Relaxed structures from a DFT study of As on O's site in HfO2 (P21/c)

They can include metastable forms and reference structures, such as a clean host or a free molecule. Learned potentials proposed many of the starting structures, and made any amorphous part.

A periodic cell (AsHf24O47, charge +7), relaxed in r2SCAN with forces of up to 0.30 eV/Å left:
72
Lattice="5.9776 -5.1817 -5.2301 5.9776 5.1817 -5.2301 3.3847 0 10.4407" pbc="T T T"
O 8.538 0.91 -7.112
Hf 10.064 -0.347 -6.698
Hf 7.322 2.339 -6.359
Hf 7.271 -2.862 -6.328
O 8.981 -1.764 -5.89
O 10.743 1.168 -5.32
O 6.147 3.764 -5.152
O 11.387 -1.281 -5.129
O 6.426 -1.553 -4.648
O 8.028 1.745 -4.418
O 8.06 -3.478 -4.233
Hf 10.013 -2.427 -4.156
Hf 9.641 2.874 -4.041
Hf 12.03 0.151 -3.672
Hf 6.796 0.418 -3.675
O 8.485 -1.016 -3.325
As 7.265 -2.318 -3.15
O 5.794 -3.594 -2.793
O 10.419 1.333 -2.733
O 5.312 1.411 -2.694
O 10.89 -1.3 -2.538
O 5.766 3.986 -2.497
O 6.077 -1.205 -2.226
O 12.762 0.888 -1.86
O 7.713 0.947 -1.836
O 7.991 -2.908 -1.653
O 2.52 0.874 -1.731
Hf 9.451 -0.024 -1.561
Hf 14.414 -0.284 -1.548
Hf 4.182 -0.17 -1.463
Hf 6.522 2.443 -1.074
O 8.165 3.621 -0.78
Hf 6.146 -2.775 -0.713
O 3.021 -1.683 -0.721
O 4.915 1.272 -0.096
O 10.037 1.301 -0.143
O 10.196 -1.288 0.045
O 5.266 -1.248 0.223
O 12.311 1.59 0.73
O 7.207 -3.47 0.793
O 7.226 1.74 0.757
Hf 8.938 2.821 1.074
Hf 8.967 -2.501 1.226
Hf 0.794 -0.059 1.382
Hf 11.072 0.17 1.508
Hf 6.056 0.252 1.505
O 7.733 -0.906 1.666
O 7.736 4.278 1.821
O 12.738 -0.981 1.875
O 2.555 -0.772 1.947
O 9.599 -3.904 2.532
O 4.469 1.325 2.518
O 9.561 1.299 2.454
O 10.061 3.814 2.716
O 10.012 -1.371 2.811
O 4.932 -1.329 2.759
O 6.739 0.902 3.365
Hf 8.398 -0.129 3.564
Hf 3.535 -0.224 3.772
Hf 5.626 -2.806 4.089
Hf 5.521 2.378 4.147
O 7.429 -1.733 4.424
O 7.176 3.492 4.464
O 9.172 -4.034 5.092
O 9.139 1.096 5.078
O 3.974 1.231 5.173
O 4.592 -1.269 5.336
O 6.282 1.646 5.997
Hf 7.864 -2.453 6.238
Hf 7.902 2.764 6.292
Hf 5.172 0.144 6.785
O 6.968 -0.904 7.114

A periodic cell (AsHf24O47, charge +6, atomic moments summing to 0.9 μB), relaxed in r2SCAN with forces of up to 0.29 eV/Å left:
72
Lattice="5.9776 -5.1817 -5.2301 5.9776 5.1817 -5.2301 3.3847 0 10.4407" pbc="T T T"
O 8.487 0.871 -7.045
Hf 10.141 -0.276 -6.753
Hf 7.31 -2.801 -6.348
Hf 7.316 2.361 -6.342
O 9.054 -1.757 -5.935
O 11.461 -1.243 -5.168
O 10.677 1.177 -5.202
O 6.153 3.844 -5.151
O 6.347 -1.305 -4.977
O 7.989 1.782 -4.351
O 8.187 -3.532 -4.349
Hf 10.091 -2.411 -4.222
Hf 9.643 2.886 -4.024
Hf 12.034 0.194 -3.655
Hf 6.767 0.378 -3.718
O 8.501 -1.05 -3.34
As 7.381 -2.401 -3.209
O 5.291 1.335 -2.708
O 10.413 1.368 -2.68
O 5.435 -3.927 -2.592
O 10.906 -1.281 -2.559
O 5.784 3.822 -2.533
O 5.883 -1.325 -2.363
O 7.659 0.801 -1.791
O 2.513 0.88 -1.752
O 12.764 0.912 -1.838
O 7.931 -3.086 -1.69
Hf 4.172 -0.167 -1.477
Hf 14.428 -0.241 -1.532
Hf 9.476 -0.011 -1.547
Hf 6.544 2.395 -1.095
Hf 6.052 -2.833 -0.794
O 8.197 3.556 -0.802
O 3.038 -1.703 -0.717
O 4.958 1.264 -0.112
O 10.049 1.295 -0.102
O 10.181 -1.293 0.011
O 5.295 -1.255 0.206
O 7.18 -3.446 0.742
O 7.226 1.749 0.795
O 12.337 1.668 0.798
Hf 8.933 2.826 1.104
Hf 8.956 -2.495 1.209
Hf 0.741 -0.034 1.441
Hf 6.094 0.227 1.544
Hf 11.097 0.202 1.529
O 7.752 -0.922 1.734
O 12.786 -0.92 1.834
O 7.755 4.324 1.821
O 2.53 -0.748 1.961
O 9.581 -3.877 2.544
O 4.503 1.346 2.508
O 9.561 1.314 2.483
O 10.055 -1.363 2.736
O 10.058 3.835 2.734
O 4.923 -1.311 2.767
O 6.773 0.863 3.416
Hf 8.468 -0.182 3.66
Hf 3.518 -0.214 3.766
Hf 5.554 2.371 4.138
Hf 5.644 -2.772 4.155
O 7.202 3.499 4.444
O 7.386 -1.728 4.457
O 9.198 -3.954 5.148
O 9.103 1.229 5.092
O 3.973 1.237 5.162
O 4.567 -1.256 5.349
O 6.257 1.702 6.02
Hf 7.974 -2.414 6.3
Hf 7.929 2.761 6.294
Hf 5.17 0.162 6.783
O 6.924 -0.885 7.093

A periodic cell (AsHf24O47, charge +7), relaxed in r2SCAN with forces of up to 0.47 eV/Å left:
72
Lattice="5.9776 -5.1817 -5.2301 5.9776 5.1817 -5.2301 3.3847 0 10.4407" pbc="T T T"
O 8.482 0.877 -7.064
Hf 10.14 -0.26 -6.868
Hf 7.266 -2.778 -6.347
Hf 7.29 2.345 -6.312
O 9.054 -1.742 -6.001
O 11.549 -1.19 -5.316
O 10.73 1.193 -5.298
O 6.218 -1.31 -5.135
O 6.199 3.877 -5.149
Hf 10.209 -2.304 -4.471
O 8.045 -3.576 -4.259
O 8.011 1.679 -4.321
Hf 9.774 2.605 -4.172
Hf 6.553 -5.036 -3.81
Hf 6.8 0.133 -3.725
Hf 12.12 0.18 -3.692
O 8.601 -1.287 -3.395
O 5.249 -3.904 -2.714
O 5.351 1.241 -2.742
O 10.468 1.289 -2.691
As 8.427 -2.913 -2.635
O 11.017 -1.323 -2.627
O 5.831 3.792 -2.603
O 5.821 -1.447 -2.523
O 7.652 -4.379 -1.946
O 12.805 0.856 -1.858
O 7.686 0.663 -1.84
O 2.515 0.891 -1.747
Hf 4.167 -0.24 -1.518
Hf 9.495 -0.16 -1.547
Hf 6.601 2.276 -1.231
O 8.224 -2.042 -1.113
Hf 6.155 -2.831 -0.977
O 8.261 3.387 -1
O 2.947 -1.627 -0.575
O 4.935 1.214 -0.134
O 10.009 1.218 -0.115
O 10.393 -1.311 0.047
O 5.354 -1.338 0.067
O 7.173 -3.454 0.715
O 12.32 1.646 0.739
O 7.178 1.738 0.73
Hf 8.954 -2.501 1.113
Hf 8.941 2.723 1.093
Hf 6.131 0.12 1.425
Hf 11.104 0.174 1.509
O 7.766 -0.908 1.657
O 7.835 4.313 1.718
O 12.825 -0.935 1.763
O 9.579 -3.868 2.524
O 4.604 -1.214 2.517
O 9.517 1.285 2.482
O 4.07 1.558 2.596
O 10.016 -1.366 2.709
O 10.077 3.789 2.716
O 6.557 0.784 3.302
Hf 8.447 -0.214 3.658
Hf 8.505 4.906 3.651
Hf 3.513 -0.304 3.927
Hf 5.647 -2.879 4.163
Hf 5.64 2.396 4.177
O 7.263 -1.697 4.392
O 7.327 3.397 4.375
O 9.12 -3.948 5.102
O 9.118 1.197 5.084
O 4.021 1.207 5.185
O 4.562 -1.319 5.347
O 6.334 1.654 5.999
Hf 7.989 -2.375 6.271
Hf 8.03 2.702 6.279
Hf 5.171 0.17 6.808
O 6.852 -0.939 7.108

A periodic cell (AsHf24O47, charge +6, atomic moments summing to 0.8 μB), relaxed in r2SCAN with forces of up to 0.40 eV/Å left:
72
Lattice="5.9776 -5.1817 -5.2301 5.9776 5.1817 -5.2301 3.3847 0 10.4407" pbc="T T T"
O 8.501 0.885 -7.058
Hf 10.164 -0.264 -6.855
Hf 7.273 -2.8 -6.344
Hf 7.295 2.346 -6.315
O 9.049 -1.736 -6.011
O 11.524 -1.216 -5.294
O 10.764 1.199 -5.318
O 6.222 -1.313 -5.122
O 6.202 3.873 -5.149
O 8.107 -3.629 -4.361
Hf 10.15 -2.327 -4.437
O 8.018 1.696 -4.328
Hf 9.795 2.603 -4.19
Hf 6.581 -5.041 -3.806
Hf 6.812 0.145 -3.716
Hf 12.11 0.174 -3.702
O 8.608 -1.205 -3.407
O 5.273 -3.892 -2.723
As 8.259 -2.883 -2.655
O 5.347 1.262 -2.74
O 10.469 1.293 -2.699
O 11.023 -1.325 -2.619
O 5.828 3.789 -2.599
O 5.775 -1.385 -2.512
O 7.664 -4.577 -1.951
O 12.799 0.855 -1.86
O 7.681 0.685 -1.833
O 2.526 0.902 -1.786
Hf 4.176 -0.237 -1.526
Hf 9.48 -0.184 -1.542
Hf 6.592 2.29 -1.209
Hf 6.217 -2.816 -1.004
O 8.272 -1.968 -0.996
O 8.285 3.349 -0.97
O 2.952 -1.62 -0.583
O 4.934 1.208 -0.12
O 10.014 1.204 -0.112
O 5.372 -1.346 0.057
O 10.446 -1.306 0.068
O 7.187 -3.47 0.712
O 12.325 1.645 0.739
O 7.187 1.725 0.744
Hf 8.957 -2.485 1.099
Hf 8.944 2.726 1.082
Hf 6.129 0.113 1.42
Hf 11.114 0.174 1.517
O 7.763 -0.912 1.684
O 7.83 4.309 1.718
O 12.835 -0.931 1.768
O 9.574 -3.871 2.52
O 4.59 -1.199 2.493
O 9.524 1.284 2.486
O 3.971 1.611 2.623
O 10.017 -1.361 2.718
O 10.074 3.79 2.716
O 6.53 0.78 3.298
Hf 8.497 4.909 3.65
Hf 8.448 -0.221 3.662
Hf 3.492 -0.282 3.905
Hf 5.636 -2.883 4.168
Hf 5.618 2.401 4.168
O 7.262 -1.7 4.394
O 7.326 3.391 4.367
O 9.116 -3.951 5.101
O 9.124 1.197 5.082
O 4.031 1.201 5.189
O 4.565 -1.325 5.342
O 6.342 1.647 5.987
Hf 7.996 -2.373 6.279
Hf 8.026 2.706 6.277
Hf 5.165 0.17 6.794
O 6.834 -0.949 7.102

A periodic cell (AsHf24O47, charge -3), relaxed in r2SCAN with forces of up to 0.25 eV/Å left:
72
Lattice="5.9776 -5.1817 -5.2301 5.9776 5.1817 -5.2301 3.3847 0 10.4407" pbc="T T T"
O 8.504 0.901 -7.052
Hf 10.239 -0.221 -6.743
Hf 7.31 -2.798 -6.361
Hf 7.306 2.37 -6.344
O 9.048 -1.734 -6.031
O 10.6 1.236 -5.262
O 6.233 -1.295 -5.069
O 11.341 -1.314 -5.119
O 6.214 3.97 -5.119
O 8.143 -3.636 -4.648
O 7.971 1.777 -4.45
Hf 9.757 -2.461 -4.122
Hf 9.702 2.777 -4.09
Hf 6.859 0.24 -3.718
Hf 11.919 0.171 -3.739
Hf 6.874 -4.904 -3.628
O 8.604 -0.795 -3.513
O 5.278 1.348 -2.776
O 5.201 -3.813 -2.743
O 10.37 1.298 -2.691
O 5.698 -1.267 -2.482
O 10.959 -1.339 -2.538
O 5.789 3.824 -2.533
As 8.348 -3.278 -1.902
O 2.512 0.929 -1.916
O 7.653 0.998 -1.943
O 12.725 0.826 -1.821
Hf 14.461 -0.189 -1.56
Hf 9.243 -0.31 -1.549
Hf 4.169 -0.172 -1.525
Hf 11.555 2.283 -1.087
Hf 6.444 2.383 -1.128
Hf 6.15 -2.744 -1.006
O 2.988 -1.678 -0.804
O 8.168 3.474 -0.781
O 7.693 -1.071 -0.43
O 4.926 1.261 -0.214
O 9.981 1.185 -0.123
O 10.45 -1.326 0.078
O 5.166 -1.233 0.168
O 7.25 1.689 0.745
Hf 8.756 -2.487 0.76
O 12.292 1.671 0.792
O 6.965 -3.377 0.884
Hf 8.914 2.803 1.078
Hf 6.232 0.095 1.426
Hf 11.093 0.155 1.518
O 12.846 -0.885 1.774
O 7.742 4.34 1.754
O 2.557 -0.904 1.91
O 7.84 -1.034 1.964
O 4.769 1.234 2.341
O 9.527 -3.815 2.433
O 9.566 1.343 2.475
O 5.008 -1.418 2.716
O 10.032 3.867 2.711
O 10.188 -1.248 2.818
O 6.885 0.842 3.387
Hf 3.491 -0.352 3.681
Hf 8.52 -0.291 3.727
Hf 5.614 2.323 4.048
O 7.322 3.447 4.351
O 7.278 -1.743 4.458
O 9.104 -3.894 5.092
O 4.189 1.107 5.121
O 9.139 1.242 5.083
O 4.533 -1.359 5.357
O 6.387 1.7 5.967
Hf 8.009 -2.374 6.311
Hf 8.05 2.823 6.264
Hf 5.157 0.222 6.722
O 6.816 -0.896 7.027

A periodic cell (AsHf24O47, charge -2, atomic moments summing to 0.7 μB), relaxed in r2SCAN with forces of up to 0.31 eV/Å left:
72
Lattice="5.9776 -5.1817 -5.2301 5.9776 5.1817 -5.2301 3.3847 0 10.4407" pbc="T T T"
O 8.494 0.894 -7.061
Hf 10.187 -0.235 -6.747
Hf 7.297 -2.798 -6.365
Hf 7.304 2.371 -6.35
O 9.03 -1.732 -6.024
O 10.656 1.236 -5.298
O 6.23 -1.3 -5.063
O 11.336 -1.28 -5.119
O 6.222 3.96 -5.121
O 8.148 -3.654 -4.659
O 7.988 1.763 -4.465
Hf 9.751 -2.465 -4.114
Hf 9.699 2.774 -4.095
Hf 6.861 0.244 -3.72
Hf 11.912 0.163 -3.708
O 8.602 -0.795 -3.506
O 5.286 1.369 -2.772
O 5.259 -3.829 -2.717
O 10.376 1.294 -2.702
O 10.938 -1.35 -2.524
O 5.697 -1.252 -2.48
O 5.795 3.868 -2.511
As 8.321 -3.285 -1.91
O 2.506 0.936 -1.921
O 7.658 1.015 -1.942
O 12.726 0.824 -1.82
Hf 14.458 -0.198 -1.563
Hf 9.23 -0.299 -1.543
Hf 4.161 -0.152 -1.522
Hf 11.563 2.284 -1.083
Hf 6.447 2.4 -1.127
Hf 6.15 -2.69 -1.008
O 2.994 -1.681 -0.811
O 8.163 3.523 -0.782
O 7.686 -1.068 -0.419
O 4.929 1.28 -0.213
O 9.983 1.186 -0.13
O 10.417 -1.342 0.07
O 5.165 -1.221 0.172
O 7.256 1.699 0.737
O 6.983 -3.417 0.848
Hf 8.763 -2.486 0.808
O 12.3 1.659 0.799
Hf 8.916 2.811 1.076
Hf 6.239 0.107 1.422
Hf 11.08 0.153 1.507
Hf 0.898 0.261 1.545
O 12.835 -0.893 1.782
O 7.729 4.323 1.773
O 2.564 -0.909 1.9
O 7.821 -1.056 1.978
O 4.76 1.22 2.347
O 9.518 -3.819 2.434
O 9.563 1.34 2.469
O 5.014 -1.43 2.713
O 10.033 3.867 2.707
O 10.173 -1.258 2.802
O 6.887 0.842 3.38
Hf 3.528 -0.357 3.678
Hf 8.519 -0.291 3.733
Hf 5.625 2.315 4.054
O 7.32 3.447 4.361
O 7.284 -1.749 4.471
O 9.11 -3.906 5.095
O 4.194 1.1 5.12
O 9.141 1.244 5.083
O 4.544 -1.365 5.355
O 6.39 1.699 5.967
Hf 8.005 -2.38 6.321
Hf 8.046 2.823 6.269
Hf 5.161 0.218 6.719
O 6.824 -0.894 7.029

A periodic cell (AsHf24O47, charge +7), relaxed in r2SCAN with forces of up to 0.38 eV/Å left:
72
Lattice="5.9776 -5.1817 -5.2301 5.9776 5.1817 -5.2301 3.3847 0 10.4407" pbc="T T T"
O 8.593 0.889 -7.097
Hf 10.246 -0.228 -6.777
Hf 7.332 2.291 -6.311
Hf 7.369 -2.735 -6.192
O 9.027 -1.701 -5.992
O 10.852 1.28 -5.32
O 6.168 3.853 -5.159
O 6.207 -1.307 -5.083
O 11.298 -1.277 -5.147
O 8.029 1.676 -4.449
O 8.034 -3.508 -4.297
Hf 9.713 2.729 -4.187
Hf 9.711 -2.354 -4.134
Hf 6.828 0.217 -3.703
Hf 11.727 0.15 -3.703
O 8.538 -0.868 -3.384
O 5.576 -3.892 -2.672
O 5.201 1.31 -2.734
O 10.356 1.296 -2.73
O 5.815 3.812 -2.573
O 5.73 -1.3 -2.485
O 10.854 -1.333 -2.533
O 12.769 0.817 -1.975
O 7.607 1.019 -1.851
O 2.362 0.846 -1.822
Hf 9.245 -0.163 -1.555
Hf 4.165 -0.225 -1.485
Hf 6.265 2.358 -1.171
Hf 6.312 -2.625 -1.069
O 7.787 4.796 -0.962
O 3.008 -1.72 -0.771
O 8.049 -1.655 -0.79
O 4.863 1.253 -0.159
O 10.007 1.375 -0.132
O 5.345 -1.269 0.106
O 10.453 -1.2 0.064
O 7.284 -3.641 0.68
O 12.394 1.591 0.705
O 7.24 1.803 0.653
Hf 8.968 -2.194 1.041
Hf 9.001 2.512 1.22
Hf 0.825 0.076 1.374
Hf 6.127 0.272 1.411
Hf 11.251 0.153 1.518
O 7.71 4.277 1.61
O 12.865 -0.968 1.819
O 2.585 -0.887 1.805
O 7.732 -0.872 1.791
O 9.342 -4.162 2.016
O 4.524 1.328 2.375
O 9.622 1.153 2.522
O 10.01 -1.512 2.731
O 5.023 -1.44 2.695
O 9.979 3.721 2.724
Hf 3.644 -0.199 3.318
O 6.773 0.896 3.319
Hf 8.445 -0.269 3.729
Hf 8.497 4.894 3.702
Hf 5.706 -2.955 4.069
Hf 5.606 2.404 4.063
O 7.267 3.452 4.334
O 7.229 -1.697 4.485
O 3.708 1.369 4.818
O 9.14 -3.978 5.001
O 9.091 1.207 5.094
O 4.01 -1.02 5.406
As 2.535 0.245 5.752
O 6.205 1.669 5.925
Hf 8.08 -2.434 6.304
Hf 8.003 2.719 6.256
Hf 5.314 0.12 6.805
O 6.842 -1.019 7.085

A periodic cell (AsHf24O47, charge +6, atomic moments summing to 0.9 μB), relaxed in r2SCAN with forces of up to 0.30 eV/Å left:
72
Lattice="5.9776 -5.1817 -5.2301 5.9776 5.1817 -5.2301 3.3847 0 10.4407" pbc="T T T"
O 8.567 0.894 -7.075
Hf 10.214 -0.233 -6.768
Hf 7.303 -2.787 -6.288
Hf 7.318 2.334 -6.327
O 8.998 -1.743 -6.044
O 10.835 1.3 -5.3
O 6.186 3.879 -5.172
O 6.209 -1.292 -5.113
O 11.264 -1.256 -5.137
O 8.015 -3.525 -4.363
O 8.009 1.722 -4.449
Hf 9.675 -2.379 -4.172
Hf 9.708 2.773 -4.203
Hf 6.834 0.22 -3.733
Hf 11.65 0.168 -3.638
O 8.54 -0.859 -3.423
O 5.224 1.322 -2.748
O 10.282 1.334 -2.692
O 5.591 -3.899 -2.639
O 5.816 3.816 -2.56
O 5.718 -1.308 -2.527
O 10.811 -1.34 -2.516
O 2.403 0.849 -1.857
O 12.696 0.823 -1.93
O 7.575 0.956 -1.829
Hf 4.146 -0.192 -1.552
Hf 9.224 -0.211 -1.535
Hf 14.434 -0.228 -1.507
Hf 6.28 2.366 -1.164
Hf 6.289 -2.613 -1.083
O 7.848 4.623 -0.924
O 8.104 -1.8 -0.836
O 3.004 -1.694 -0.792
O 4.871 1.269 -0.167
O 9.988 1.216 -0.098
O 10.474 -1.271 0.078
O 5.351 -1.235 0.052
O 7.263 1.826 0.643
O 7.266 -3.67 0.697
O 12.348 1.652 0.746
Hf 8.997 -2.232 1.084
Hf 9.053 2.54 1.158
Hf 0.836 0.081 1.392
Hf 6.124 0.281 1.396
Hf 11.224 0.152 1.517
O 7.773 -0.833 1.723
O 7.579 4.225 1.724
O 12.892 -0.911 1.795
O 2.611 -0.864 1.861
O 9.415 -3.92 2.338
O 4.495 1.32 2.394
O 9.616 1.234 2.519
O 5.088 -1.43 2.578
O 10.047 -1.383 2.717
O 9.952 3.801 2.666
O 6.755 0.875 3.316
Hf 3.736 -0.255 3.402
Hf 8.453 -0.247 3.711
Hf 5.632 -2.884 4.122
Hf 5.615 2.405 4.078
O 7.284 -1.738 4.417
O 7.274 3.455 4.355
O 3.902 1.253 4.958
O 9.099 -3.97 5.075
O 9.094 1.227 5.077
O 4.372 -1.352 5.202
As 2.416 0.165 5.815
O 6.248 1.688 5.948
Hf 8.058 -2.403 6.283
Hf 8.004 2.737 6.258
Hf 5.204 0.154 6.738
O 6.816 -0.942 7.016

A periodic cell (AsHf24O47, charge +3), relaxed in r2SCAN with forces of up to 0.38 eV/Å left:
72
Lattice="5.9776 -5.1817 -5.2301 5.9776 5.1817 -5.2301 3.3847 0 10.4407" pbc="T T T"
O 8.52 0.907 -7.049
Hf 10.188 -0.228 -6.746
Hf 7.278 -2.775 -6.332
Hf 7.293 2.378 -6.345
O 8.974 -1.723 -6.061
O 10.712 1.325 -5.3
O 6.227 3.94 -5.182
O 6.215 -1.254 -5.111
O 11.181 -1.315 -5.105
O 7.983 -3.47 -4.392
O 7.96 1.81 -4.375
Hf 9.684 -2.387 -4.149
Hf 9.675 2.844 -4.123
Hf 6.848 0.224 -3.714
Hf 11.738 0.225 -3.709
O 8.578 -0.82 -3.448
O 10.3 1.35 -2.695
O 5.273 1.366 -2.748
O 5.575 -3.852 -2.642
O 5.731 -1.289 -2.506
O 10.872 -1.319 -2.522
O 5.85 3.868 -2.504
O 12.687 0.794 -1.899
O 2.454 0.886 -1.833
O 7.538 0.806 -1.745
Hf 4.156 -0.168 -1.551
Hf 14.464 -0.139 -1.604
Hf 9.281 -0.226 -1.531
Hf 6.369 2.34 -1.119
Hf 6.282 -2.617 -1.017
O 8.169 -1.891 -0.934
O 8.18 3.428 -0.895
O 2.988 -1.654 -0.761
As 7.558 -5.162 -0.358
O 4.859 1.248 -0.131
O 9.99 1.265 -0.115
O 5.324 -1.223 0.08
O 10.465 -1.239 0.073
O 7.141 -3.389 0.828
O 12.343 1.69 0.768
O 7.181 1.826 0.82
Hf 8.995 2.722 1.04
Hf 8.942 -2.361 1.051
Hf 0.856 0.134 1.396
O 7.782 4.521 1.409
Hf 11.156 0.196 1.513
Hf 6.09 0.257 1.457
O 7.796 -0.808 1.691
O 12.904 -0.842 1.777
O 2.629 -0.71 1.944
O 9.532 -3.829 2.441
O 4.48 1.346 2.466
O 9.577 1.322 2.473
O 5.063 -1.415 2.627
O 9.958 3.846 2.642
O 10.051 -1.33 2.696
O 6.713 0.81 3.403
Hf 3.785 -0.199 3.641
Hf 8.473 -0.214 3.67
Hf 5.638 -2.865 4.118
Hf 5.641 2.436 4.103
O 7.36 3.464 4.283
O 7.344 -1.769 4.373
O 9.08 -3.945 5.066
O 4.15 1.281 5.085
O 9.119 1.256 5.062
O 4.575 -1.278 5.28
O 6.362 1.768 6.004
Hf 8.049 -2.363 6.286
Hf 8.054 2.803 6.262
Hf 5.176 0.247 6.714
O 6.842 -0.878 6.999

A periodic cell (AsHf24O47, charge +2, atomic moments summing to 0.7 μB), relaxed in r2SCAN with forces of up to 0.40 eV/Å left:
72
Lattice="5.9776 -5.1817 -5.2301 5.9776 5.1817 -5.2301 3.3847 0 10.4407" pbc="T T T"
O 8.493 0.885 -7.036
Hf 10.177 -0.225 -6.727
Hf 7.262 -2.786 -6.327
Hf 7.302 2.376 -6.334
O 8.968 -1.729 -6.049
O 10.748 1.306 -5.323
O 6.212 -1.253 -5.119
O 11.189 -1.345 -5.099
O 6.234 3.931 -5.15
O 7.983 -3.464 -4.375
O 7.984 1.792 -4.388
Hf 9.689 -2.383 -4.138
Hf 9.716 2.801 -4.133
Hf 6.85 0.231 -3.721
Hf 11.894 0.15 -3.709
O 8.574 -0.826 -3.455
O 5.479 -3.813 -2.699
O 10.359 1.319 -2.721
O 5.271 1.369 -2.735
O 5.737 -1.263 -2.524
O 10.871 -1.337 -2.508
O 5.84 3.879 -2.488
O 12.724 0.84 -1.878
O 7.562 0.838 -1.79
O 2.45 0.88 -1.815
Hf 14.454 -0.209 -1.597
Hf 4.147 -0.174 -1.549
Hf 9.303 -0.206 -1.545
Hf 6.283 -2.603 -1.068
Hf 6.371 2.327 -1.113
O 8.16 -1.823 -0.923
O 8.172 3.458 -0.913
O 3.025 -1.696 -0.788
As 7.438 -5.055 -0.614
O 4.851 1.236 -0.129
O 9.985 1.262 -0.126
O 5.338 -1.23 0.082
O 10.465 -1.242 0.084
O 7.169 -3.405 0.762
O 7.203 1.75 0.758
O 12.326 1.696 0.778
Hf 8.939 -2.361 1.043
Hf 8.95 2.777 1.074
Hf 0.86 0.152 1.424
Hf 6.081 0.246 1.459
Hf 11.138 0.208 1.514
O 7.776 -0.838 1.721
O 12.88 -0.845 1.805
O 7.704 4.253 1.786
O 2.652 -0.754 1.87
O 9.524 -3.842 2.434
O 4.476 1.328 2.467
O 9.561 1.334 2.474
O 5.056 -1.419 2.639
O 10.043 -1.333 2.7
O 10.044 3.846 2.676
O 6.732 0.845 3.391
Hf 3.74 -0.22 3.629
Hf 8.47 -0.216 3.674
Hf 5.621 -2.873 4.117
Hf 5.628 2.425 4.119
O 7.318 -1.745 4.382
O 7.32 3.476 4.402
O 9.091 -3.94 5.071
O 4.111 1.273 5.073
O 9.112 1.257 5.075
O 4.543 -1.27 5.291
O 6.339 1.752 6.024
Hf 8.039 -2.366 6.279
Hf 8.032 2.812 6.289
Hf 5.157 0.233 6.724
O 6.843 -0.868 7
